{"compound": "rhombohedral Al3In4P7", "space_group": "#160", "method": "DFT-HSE06", "calculated largest eigenvalue gap in the neighborhood of the Fermi level [eV]": 1.810, "calculated E_LUMO − E_HOMO [eV]": 1.810}
{"compound": "rhombohedral Ba2KO6I", "space_group": "#148", "system": "substitutional strontium impurity at the potassium site, substitution level 1/4", "method": "DFT-HSE06", "calculated largest eigenvalue gap in the neighborhood of the Fermi level [eV]": 4.260, "calculated E_LUMO − E_HOMO [eV]": 0.000}
{"compound": "monoclinic BiCd9Mg6Se14", "space_group": "#8", "method": "DFT-PBEsol", "calculated largest eigenvalue gap in the neighborhood of the Fermi level [eV]": 0.506, "calculated E_LUMO − E_HOMO [eV]": 0.000}
{"compound": "orthorhombic ordered In0.4Al0.6As0.6Sb0.4", "space_group": "#44", "system": "neutral antisite antimony on the aluminum sublattice (site 3 of 3), 50-atom simulation cell", "method": "SOGGA11", "calculated largest eigenvalue gap in the neighborhood of the Fermi level [eV]": 0.296, "calculated E_LUMO − E_HOMO [eV]": 0.296}
{"compound": "monoclinic Nb2PbLi5O8", "space_group": "#3", "system": "dopant pair: middle", "method": "HISS", "calculated largest eigenvalue gap in the neighborhood of the Fermi level [eV]": 2.963, "calculated E_LUMO − E_HOMO [eV]": 0.498}
{"compound": "monoclinic barium orthosilicate", "space_group": "#11", "method": "DFT-HSE06", "calculated largest eigenvalue gap in the neighborhood of the Fermi level [eV]": 5.989, "calculated E_LUMO − E_HOMO [eV]": 5.989}
{"compound": "GaS", "space_group": "Pnnm", "system": "neutral Ga vacancy, 64-atom cell", "experimental value": "undoped GaS (phase not stated): band gap = 2.5 eV (indirect, bulk)", "method": "DFT (LDA)", "calculated largest eigenvalue gap in the neighborhood of the Fermi level [eV]": 1.421, "calculated E_LUMO − E_HOMO [eV]": 0.000}
{"compound": "chalcopyrite CuGaS2", "space_group": "I-42d", "system": "I substituting for S, 1 in 16", "experimental value": "undoped CuGaS2 (chalcopyrite, I-42d): band gap = 2.4 eV (direct)", "method": "DFT-PBEsol", "calculated largest eigenvalue gap in the neighborhood of the Fermi level [eV]": 0.506, "calculated E_LUMO − E_HOMO [eV]": 0.000}
{"compound": "hexagonal Zn3YN3", "space_group": "#194", "method": "DD-RSH-CAM", "calculated largest eigenvalue gap in the neighborhood of the Fermi level [eV]": 2.097, "calculated E_LUMO − E_HOMO [eV]": 2.097}
{"compound": "stannite silver zinc tin sulfide", "system": "substitutional gadolinium impurity at the silver site, substitution level 1/8", "method": "r²SCAN0", "calculated largest eigenvalue gap in the neighborhood of the Fermi level [eV]": 0.882, "calculated E_LUMO − E_HOMO [eV]": 0.000}
{"compound": "CdHg2Zn2S5", "space_group": "R3m", "system": "Al substituting for Cd, 1 in 4", "method": "MS-PBEl", "calculated largest eigenvalue gap in the neighborhood of the Fermi level [eV]": 0.430, "calculated E_LUMO − E_HOMO [eV]": 0.000}
{"compound": "TlCoCl3", "space_group": "P63/mmc", "system": "neutral O interstitial, 30-atom cell", "method": "HISS", "remark": "doubtful: the cells may be in different spin or electronic states, so their differences needn't come from the stated change", "calculated largest eigenvalue gap in the neighborhood of the Fermi level [eV]": 4.638, "calculated E_LUMO − E_HOMO [eV]": 4.638}
{"compound": "CdI2-type silicon disulfide", "method": "DD-r²SCANH", "calculated largest eigenvalue gap in the neighborhood of the Fermi level [eV]": 2.616, "calculated E_LUMO − E_HOMO [eV]": 2.616}
{"compound": "BiInO3", "space_group": "Pnma", "system": "Tl substituting for In, 1 in 8", "method": "DFT-HSE06", "calculated largest eigenvalue gap in the neighborhood of the Fermi level [eV]": 3.199, "calculated E_LUMO − E_HOMO [eV]": 3.199}
{"compound": "orthorhombic GaAgSeTe", "space_group": "#24", "system": "substitutional tin impurity at the gallium site, substitution level 1/8", "method": "DFT-HSE06", "calculated largest eigenvalue gap in the neighborhood of the Fermi level [eV]": 0.716, "calculated E_LUMO − E_HOMO [eV]": 0.000}
{"compound": "rhombohedral BiAg2LiCl6", "space_group": "#146", "system": "neutral antisite lithium on the silver sublattice (site 1 of 2), 30-atom simulation cell", "method": "DFT-r2SCAN", "calculated largest eigenvalue gap in the neighborhood of the Fermi level [eV]": 3.379, "calculated E_LUMO − E_HOMO [eV]": 3.379}
{"compound": "HfV2WO10", "space_group": "P4", "system": "Ti substituting for V, 1 in 4", "method": "DFT-HSE06", "calculated largest eigenvalue gap in the neighborhood of the Fermi level [eV]": 1.998, "calculated E_LUMO − E_HOMO [eV]": 0.182, "total spin magnetic moment of the cell [μ_B]": 1, "largest atomic spin magnetic moment [μ_B]": 0.338}
{"compound": "rhombohedral IGZO", "space_group": "#160", "system": "substitutional bismuth impurity at the indium site, substitution level 1/4", "experimental value": "undoped InGaZnO4 (R-3m): band gap = 3.5 eV (single crystal)", "method": "DFT-HSE06", "calculated largest eigenvalue gap in the neighborhood of the Fermi level [eV]": 2.299, "calculated E_LUMO − E_HOMO [eV]": 2.299}
{"compound": "tetragonal Ga2S2Te", "space_group": "#109", "system": "substitutional hafnium impurity at the gallium site, substitution level 1/16", "method": "DFT-HSE06", "calculated largest eigenvalue gap in the neighborhood of the Fermi level [eV]": 1.959, "calculated E_LUMO − E_HOMO [eV]": 0.698, "total spin magnetic moment of the cell [μ_B]": 1, "largest atomic spin magnetic moment [μ_B]": 0.408}
{"compound": "rhombohedral TaBiBa2O6", "space_group": "#148", "system": "substitutional platinum impurity at the bismuth site, substitution level 1/4", "experimental value": "TaBiBa2O6 (R-3): band gap = 3.2 eV (film, 40 nm, optical absorption)", "method": "DFT-r2SCAN", "calculated largest eigenvalue gap in the neighborhood of the Fermi level [eV]": 0.930, "calculated E_LUMO − E_HOMO [eV]": 0.000}
{"compound": "monoclinic LaKSiS4", "space_group": "#4", "method": "DD-r²SCANH", "calculated largest eigenvalue gap in the neighborhood of the Fermi level [eV]": 4.611, "calculated E_LUMO − E_HOMO [eV]": 4.611}
{"compound": "monoclinic Pb2OClI", "space_group": "#12", "system": "substitutional sulfur impurity at the oxygen site, substitution level 1/6", "method": "HISS", "calculated largest eigenvalue gap in the neighborhood of the Fermi level [eV]": 2.833, "calculated E_LUMO − E_HOMO [eV]": 2.833}
{"compound": "rhombohedral HfV2MgO6", "space_group": "#146", "system": "neutral vacant vanadium site (site 1 of 2), 40-atom simulation cell", "method": "r²SCAN-L", "calculated largest eigenvalue gap in the neighborhood of the Fermi level [eV]": 0.226, "calculated E_LUMO − E_HOMO [eV]": 0.226}
{"compound": "LiCN4H2O", "system": "substitutional silicon impurity at the carbon site in a sheet, substitution level 1/4", "method": "HISS", "calculated largest eigenvalue gap in the neighborhood of the Fermi level [eV]": 4.773, "calculated E_LUMO − E_HOMO [eV]": 4.773}